Computed values

According to revPBE+D3, weissbergite (thallium antimony disulfide) (remark: D3 may have made this false) has a volume of 27.8 Å³/atom. When it is measured, the volume is 26.66 Å³/atom (diffraction).
At the DFT-PBE level, antifluorite lithium sulphide shows a volume of 15.5 Å³/atom. Measurements on Li2S (Fm-3m) find a volume of 15.62 Å³/atom (diffraction).
According to r2SCAN+D4, potassium trihydrogen selenite (No. 60) has a volume of 12.8 Å³/atom.
At the BEEF-vdW level, delta-NaAsSe₂ shows a volume of 28.3 Å³/atom. In the lab, NaAsSe2 (Pbca) shows a volume of 26.13 Å³/atom (diffraction).
According to DFT-r2SCAN, rock salt gadolinium mononitride has a volume of 15.6 Å³/atom. Measurements on GdN (Fm-3m) find a volume of 15.62 Å³/atom (diffraction).
According to RPBE, β-AgI (P63mc) has a volume of 39.2 Å³/atom. As measured, AgI (P63mc) has a volume of 34.03 Å³/atom (diffraction).
According to optB88-vdW, CdI2-type titanium(IV) telluride has a volume of 27.5 Å³/atom. Experiment gives it a volume of 26.76 Å³/atom (diffraction).
At the r2SCAN+D3 level, BaSm₂Ti₄O₁₂ (No. 6) shows a volume of 12.1 Å³/atom.